{"compound": "Ti3NbIn2", "space_group": "P4/mmm", "system": "P = 10 GPa", "method": "HISS+SOC", "remark": "without LO-TO splitting", "highest zone-center phonon frequency [cm-1]": 300}
{"compound": "NaAlP2Se3S3", "space_group": "P1", "method": "rVV10", "remark": "without LO-TO splitting", "highest zone-center phonon frequency [cm-1]": 506}
{"compound": "LuVN2", "space_group": "P6_3/mmc", "system": "fixed LuNbN2 cell", "method": "HISS", "remark": "without LO-TO splitting", "highest zone-center phonon frequency [cm-1]": 677}
{"compound": "SO3", "space_group": "P2_1/c", "system": "shear strain of +4.5% between the [001] and [010] directions", "method": "r²SCAN+D3(BJ)", "remark": "without LO-TO splitting", "highest zone-center phonon frequency [cm-1]": 1528}
{"compound": "Mg2SO", "space_group": "Cmmm", "method": "DFT (PBEsol)", "remark": "without LO-TO splitting", "highest zone-center phonon frequency [cm-1]": 535}
{"compound": "MoZn2Al", "space_group": "P4/mmm", "method": "HSE06 hybrid DFT", "remark": "without LO-TO splitting", "highest zone-center phonon frequency [cm-1]": 334}
{"compound": "MgCd2S2Se", "space_group": "Imm2", "system": "at 3 GPa", "method": "r2SCAN meta-GGA", "remark": "without LO-TO splitting", "highest zone-center phonon frequency [cm-1]": 364}
{"compound": "EuIn2O4I", "space_group": "P4/mmm", "method": "DFT (PBEsol)", "remark": "without LO-TO splitting", "highest zone-center phonon frequency [cm-1]": 536}
{"compound": "rock-salt KF", "system": "(111) in-plane biaxial strain of -0.8%", "method": "r2SCAN meta-GGA", "remark": "without LO-TO splitting", "highest zone-center phonon frequency [cm-1]": 203, "measured": "unstrained KF (Fm-3m): highest zone-centre phonon = 185.8 cm⁻¹"}
{"compound": "AuF", "space_group": "I4/mmm", "method": "rVV10", "remark": "without LO-TO splitting", "highest zone-center phonon frequency [cm-1]": 210}
{"compound": "Gd3RbNa2S6", "space_group": "C2/m", "method": "SevenNet-l3i5 (machine-learned potential)", "remark": "without LO-TO splitting", "highest zone-center phonon frequency [cm-1]": 269}
{"compound": "AgZn2InSe4", "space_group": "I-42m", "system": "ε_biax = -4.5% in the (001) plane, all other strains zero", "method": "HSE06 hybrid DFT", "remark": "without LO-TO splitting", "highest zone-center phonon frequency [cm-1]": 251}
{"compound": "Mg2GeO4", "space_group": "Fd-3m", "system": "-3% uniaxial strain along [001]", "method": "BLYP", "remark": "without LO-TO splitting", "highest zone-center phonon frequency [cm-1]": 712, "measured": "unstrained Mg2GeO4 (Fd-3m): highest zone-centre phonon = 777 cm⁻¹ (powder, Raman)"}
{"compound": "Y4Ir3Pd", "space_group": "P4/mmm", "method": "PET-OMat-S (machine-learned potential)", "remark": "without LO-TO splitting", "highest zone-center phonon frequency [cm-1]": 212}
{"compound": "InGa2Al3As6", "space_group": "P3m1", "method": "GFN1-xTB (tight binding)", "remark": "without LO-TO splitting", "highest zone-center phonon frequency [cm-1]": 357}
{"compound": "eta-Ti3N2", "space_group": "R-3m", "system": "at 15 GPa", "method": "HSE06 hybrid DFT", "remark": "without LO-TO splitting", "highest zone-center phonon frequency [cm-1]": 625}
{"compound": "InGa4Al3N8", "space_group": "R3m", "method": "PET-OMat-S (machine-learned potential)", "remark": "without LO-TO splitting", "highest zone-center phonon frequency [cm-1]": 773}
{"compound": "MgCo4Te2Se3", "space_group": "P1", "method": "PET-OMat-S (machine-learned potential)", "remark": "without LO-TO splitting", "highest zone-center phonon frequency [cm-1]": 302}
{"compound": "InGaAlP3", "space_group": "C2221", "method": "GFN1-xTB (tight binding)", "remark": "without LO-TO splitting", "highest zone-center phonon frequency [cm-1]": 380}
{"compound": "Hg2SnSiAs4", "space_group": "I-42m", "method": "SevenNet-0 (machine-learned potential)", "remark": "without LO-TO splitting", "highest zone-center phonon frequency [cm-1]": 315}
{"compound": "CuAg8", "space_group": "I4/mmm", "method": "DFT (PBEsol)", "remark": "without LO-TO splitting", "highest zone-center phonon frequency [cm-1]": 169}
{"compound": "B2ClBr5", "space_group": "Pm", "system": "at 8 GPa", "method": "HSE06+D3", "remark": "without LO-TO splitting", "highest zone-center phonon frequency [cm-1]": 938}
{"compound": "W3Fe5", "space_group": "P4/mmm", "method": "DFT (PBEsol)", "remark": "without LO-TO splitting", "highest zone-center phonon frequency [cm-1]": 278}
{"compound": "NaAuTe", "space_group": "F-43m", "method": "DFT-LDA", "remark": "without LO-TO splitting", "highest zone-center phonon frequency [cm-1]": 192}